At the rev-vdW-DF2 level, CdSnSe2 [#156] shows a formation energy from the elements of -0.3 eV atom⁻¹.

According to TM, USi2 [I41/amd] has a formation energy from the elements of -0.4 eV atom⁻¹. Experimentally, it has a formation enthalpy of -131 kJ/mol (direct-reaction calorimetry).

At the MACE-MPA-0 (machine-learned potential) level, Pd2Mg2TeSeO12 [#5] shows a formation energy from the elements of -1.3 eV atom⁻¹.

At the SevenNet-0 (machine-learned potential) level, AuCr4GeC2 [#187] shows a formation energy from the elements of -0.2 eV atom⁻¹.

According to mBEEF, Sc5Sb [#65] (remark: doubtful: it includes the strain energy of another functional's geometry) has a formation energy from the elements of -0.3 eV atom⁻¹.

According to HSE06 hybrid DFT, Bi2VZr3Ti3 [#189] has a formation energy from the elements of -0.3 eV atom⁻¹.

At the DFT (PBEsol) level, BiNaSTe [#160] shows a formation energy from the elements of -0.6 eV atom⁻¹.

According to r2SCAN+rVV10, AlB5N3Sb3 [#38] has a formation energy from the elements of 0.2 eV atom⁻¹.

At the rMS-RPBEl level, Ni6TiSi [#123] shows a formation energy from the elements of -0.5 eV atom⁻¹.

At the r2SCAN meta-GGA level, La4RhAg2In [R-3m] shows a formation energy from the elements of -0.5 eV atom⁻¹.

According to DFT (PBEsol), MgPbSnS3 [P3m1] has a formation energy from the elements of -0.8 eV atom⁻¹.

According to vdW-DF3-opt1, In4Te2SeS [R3m] has a formation energy from the elements of -0.4 eV atom⁻¹.

At the DFT (PBEsol) level, Fe3Pt4Co [#139] (remark: not the ground state; doubtful) shows a formation energy from the elements of -0.2 eV atom⁻¹.

At the PET-OMat-S (machine-learned potential) level, Mo5MgSe8 [#216] shows a formation energy from the elements of -0.3 eV atom⁻¹.

According to r2SCAN meta-GGA, Al2Co4RuCr [#166] has a formation energy from the elements of -0.2 eV atom⁻¹.

At the DFT-LDA level, Pb2MgI6 [#12] (remark: doubtful: it includes the strain energy of another functional's geometry) shows a formation energy from the elements of -1.1 eV atom⁻¹.

At the rev-vdW-DF2 level, VRbOBr4 [#5] shows a formation energy from the elements of -1.6 eV atom⁻¹.

At the SCAN+rVV10 level, AuNiCr2 [#123] (remark: doubtful: it includes the strain energy of another functional's geometry) shows a formation energy from the elements of 0.0 eV atom⁻¹.

According to BEEF-vdW, Ag3AuIn8 [Ibam] (remark: doubtful: it includes the strain energy of another functional's geometry) has a formation energy from the elements of 0.0 eV atom⁻¹.

According to r2SCAN meta-GGA, orthorhombic perovskite zinc metagermanate has a formation energy from the elements of -1.7 eV atom⁻¹.

At the MACE-MPA-0 (machine-learned potential) level, Fe2Co3Zn [P-3m1] shows a formation energy from the elements of -0.1 eV atom⁻¹.

According to SCAN, CaAg2Ge [#225] (remark: doubtful: it includes the strain energy of another functional's geometry) has a formation energy from the elements of -0.2 eV atom⁻¹.

At the MACE-MPA-0 (machine-learned potential) level, RbKO6 [C2/m] (remark: doubtful: it relaxed to a cell whose proportions differ from the given one's by over 8%) shows a formation energy from the elements of -0.9 eV atom⁻¹.

At the DFT (PBEsol) level, CoNbGe [#62] shows a formation energy from the elements of -0.6 eV atom⁻¹.